rock-salt molybdenum monocarbide, no spin
functional: r²SCAN
ρ<sub>calc</sub>: 8.65 g cm⁻³
cohesive energy E<sub>c</sub>: 6.46 eV/atom
electronic DOS g(E<sub>F</sub>): 0.583 per eV per atom
experimental value: MoC (fcc, Fm-3m): density 9.15 g/cm³

Ag<sub>2</sub>MgSiS<sub>4</sub> in I-4
functional: HSE06
enthalpy of formation: -0.78 eV/atom

Ti<sub>2</sub>PbC MAX phase
functional: r²SCAN
ρ<sub>calc</sub>: 8.39 g cm⁻³
energy above the lowest-energy combination of other phases: -33 meV per atom
cohesive energy E<sub>c</sub>: 5.62 eV/atom
electronic DOS g(E<sub>F</sub>): 0.51 per eV per atom
experimental value: density 8.55 g/cm³ (theoretical density from lattice parameters)

Y3U2Ru4 in C2/m
functional: r²SCAN
maximum local magnetic moment: 1.82 μ_B
J<sub>s</sub>: 0.26 T
Fermi-level spin polarization magnitude: 33 %
ferromagnetic stabilization energy relative to the lowest competing magnetic order: 12 meV per magnetic atom

CsGaS<sub>3</sub> in P2<sub>1</sub>/c
functional: HSE06
calculated minimum direct band gap: 3.71 eV
experimental value: band gap 2.78 eV (powder, optical absorption edge)

luzonite-type InGa3P4 in P-43m
functional: r2SCAN+rVV10
bulk modulus B<sub>0</sub>: 84 GPa

SrRhBi<sub>2</sub> in Immm
functional: r2SCAN+rVV10
lowest energy change on exchanging the positions of two dissimilar atoms: 1.84 eV

HfTi5N5 in Cm, (131) surface, slab: large
functional: RPBE
adsorption energy of atomic hydrogen at the GGA-RPBE level: -0.43 eV